Computed values

FeCoPtNi (space group Pm), ε_[100] = -2.25%, uniaxial; DFT-PBEsol; V/N: 12 A^3/atom
TiWO$_5$ (space group Amm2); DFT (LDA); V/N: 13 A^3/atom
Ba$_2$CaOsO$_6$ (space group Fm-3m), +0.5% (111) biaxial strain; PET-OMat-S (machine-learned potential) (remark: not the ground state); V/N: 15 A^3/atom; vs measured: unstrained Ba2CaOsO6 (Fm-3m): volume 14.60 Å³/atom (diffraction)
Te-I; optB88-vdW; V/N: 36 A^3/atom; vs measured: volume 33.94 Å³/atom (diffraction)
HfGe2NbO8 (space group C222); DFT-PBE; V/N: 13 A^3/atom
ordered MnGa$_{0.5}$Al$_{0.5}$In (space group P4mm); MACE-MPA-0 (machine-learned potential) (remark: not the ground state); V/N: 18 A^3/atom
CaFCl (space group F-43m); DFT (LDA); V/N: 18 A^3/atom; vs measured: CaFCl (P4/nmm): volume 17.23 Å³/atom (diffraction)
beta-Ga$_2$O$_3$ (space group C2/m); WC; V/N: 11 A^3/atom; vs measured: volume 10.44 Å³/atom (273 K, diffraction)
ZrPbS (space group P4/nmm), at 1.5 GPa; SevenNet-l3i5 (machine-learned potential); V/N: 21 A^3/atom
ordered In$_{0.75}$Ga$_{0.25}$Te (space group P3m1), -3% (0001) biaxial strain; PET-OMAD-S+D3(BJ) (machine-learned potential); V/N: 30 A^3/atom
ZrNbB$_4$ (space group P6/mmm); PET-OMAD-S (machine-learned potential); V/N: 10 A^3/atom
In3P2Sb (space group C222); PET-MAD-S 1.6 (machine-learned potential); V/N: 29 A^3/atom
α-AlPO$_4$, at 20 GPa; DFT-PBE; V/N: 10 A^3/atom; vs measured: AlPO4 (P3121) at ambient pressure: volume 12.89 Å³/atom (diffraction)
Zr3Si3N8 (space group P-6); DFT (LDA); V/N: 13 A^3/atom
HfAlC2 (space group P4/mmm); PET-OMat-S (machine-learned potential); V/N: 11 A^3/atom
Co$_2$BiNO$_6$ (space group Cmcm); PBE+U; V/N: 12 A^3/atom
ordered ZnSe$_{0.5}$Te$_{0.25}$S$_{0.25}$ (space group Amm2); DFT (r2SCAN); V/N: 23 A^3/atom
NbSi$_6$C$_7$ (space group R3m), -1% (0001) biaxial strain; DFT (r2SCAN); V/N: 11 A^3/atom
zinc blende ZnO, ε_[111] = -3%, uniaxial; RPBE; V/N: 12 A^3/atom; vs measured: unstrained ZnO (P63mc): volume 11.80 Å³/atom (diffraction)
CrH$_2$ (space group Fm-3m); DFT-PBEsol (remark: not the ground state); V/N: 6 A^3/atom
AgCuAl (space group Imm2), at 3 GPa; MACE-MPA-0 (machine-learned potential) (remark: doubtful); V/N: 14 A^3/atom
Sn$_3$SeTe$_2$ (space group P-3m1), +1.2% (0001) biaxial strain; PET-OMAD-S (machine-learned potential); V/N: 30 A^3/atom
Ni4GeSi3 (space group R3), +1.5% biaxial strain in the (0001) plane; DFT-PBEsol; V/N: 12 A^3/atom
CeFeCoGe2 (space group I-4m2), -1% biaxial strain in the (001) plane; PET-OMat-S (machine-learned potential); V/N: 16 A^3/atom